At the PBE level, WVO₄ (space group I4̄m2) shows a formation energy of -2.08 eV/atom.
At the PBEsol level, Sc₂TaNbSe₆ (space group R3) shows a density of states within about 0.2 eV of the Fermi level of 0.508 states/eV per atom.
According to LDA, InPO₄ (space group Pnma) (uniaxial strain ε = -2.4% along [010]) has an energy relative to the unstrained cell of 3.038 meV/atom and a uniaxial stress, positive in tension of -3.313 GPa.
At the rSCAN level, Ni4MgSn (space group P-6m2) (at 10 GPa) shows a density of states within about 0.2 eV of the Fermi level of 0.577 states/eV per atom.
According to PBEsol, CaAl2HfO6 (space group Imm2) (+2.4% uniaxial strain along [100]) has a hole mass (harmonic mean over directions) of 1.259 m_e, an energy relative to the unstrained cell of 4.675 meV/atom and a uniaxial stress, positive in tension of 6.545 GPa.
According to MACE-MPA-0 (machine-learned potential), Ge₉Si₅ (space group R3m) (-1.6% (0001) biaxial strain) has an energy relative to the unstrained cell of 6.225 meV/atom and a mean in-plane stress, positive in tension of -2.888 GPa.
At the rev-vdW-DF2 level, a 2D sheet of BO₂N (uniaxial strain εyy = -1%, y in-plane and ⊥ shortest lattice vector) (remark: doubtful) shows an electron affinity of 7.52 eV.
At the PET-OMat-S (machine-learned potential) level, Rh₃Te₈ (space group R3̄) (uniaxial strain ε = -0.75% along [11̄00]) shows an energy relative to the unstrained cell of 0.311 meV/atom and a uniaxial stress, positive in tension of -0.535 GPa.
According to HSE06@PBE, a 2D sheet of SbNbC₂ (uniaxial strain εyy = +2.4%, y in-plane and ⊥ shortest lattice vector) (remark: doubtful) has an electron affinity of 4.72 eV.
According to SevenNet-0 (machine-learned potential), a 2D sheet of SnSe₂ has a lowest optical phonon at the zone centre (negative if imaginary) of 107.4 cm⁻¹.
According to PET-OMAD-S (machine-learned potential), KNaAl₂Te₄ (space group I422) (uniaxial strain ε = +3% along [001]) (remark: without LO-TO splitting) has a highest zone-center phonon of 324 cm-1.
At the PBE level, In₂PAs (space group R3m) (-1.2% (0001) biaxial strain) shows a volume of 27.5 Å³/atom.
At the MACE-MPA-0 (machine-learned potential) level, Mo2RhNiAl4 (space group R-3m) (at 4 GPa) shows a volume of 13.5 Å³/atom.
Experimentally, Si (Fd-3m) has a shear modulus of 65 GPa (single crystal, approximate) and a Young's modulus of 161 GPa (polycrystal, polysilicon). Experimentally, Si (amorphous) has a Poisson's ratio of 0.22 (298 K). Experimentally, Si (diamond, Fd-3m) has a Knoop hardness of 1150 kgf/mm² (300 K). According to LDA, hexagonal diamond Si has a shear modulus (Hill average) of 60.46 GPa, a Young's modulus (Hill average) of 149.1 GPa, an energy relative to the diamond structure of 10.59 meV/atom, a Poisson's ratio (Hill average) of 0.233 and a Vickers hardness (empirical estimate) of 9.130 GPa.
According to HSE06, HfZrS₄ (space group P3̄m1) has a computed band gap of 1.68 eV.
At the MACE-MPA-0+D3(BJ) (machine-learned potential) level, Ge3Si3N8 (space group R3) (-4.5% biaxial strain in the (0001) plane) shows an energy relative to the unstrained cell of 68.01 meV/atom and a mean in-plane stress, positive in tension of -23.56 GPa.
At the PBE level, NiAuAl (space group I4̄m2) shows a computed band gap of 0.00 eV.
In experiments on GeO2 (phase not stated), the density is 4.2 g/cm³. At the PBE level, ideal β-cristobalite GeO2 (space group Fd-3m) shows a density of 2.716 g/cm³.
When unstrained LiTi2O4 (Fd-3m) is measured, the volume is 10.55 Å³/atom (diffraction). At the PBEsol level, spinel LiTi₂O₄ (+4.5% (001) biaxial strain) shows a volume of 10.9 Å³/atom.
At the PET-MAD-S 1.6 (machine-learned potential) level, Sc₂AgGeN₄ (space group P6̄m2) (remark: without LO-TO splitting) shows a highest zone-center phonon of 603 cm-1.
At the LDA level, Al4PAs3 (space group Pc) shows a volume of 21.7 Å³/atom.
According to PBEsol, Li₂InGaO₄ (space group P2/m) has a volume of 9.9 Å³/atom.
At the PET-OMAD-S (machine-learned potential) level, Lu₂ScIn₉ (space group P3̄m1) (remark: without LO-TO splitting) shows a highest zone-center phonon of 169 cm-1.
According to HSE06, TaAs (space group F4̄3m) has a computed band gap of 0.00 eV.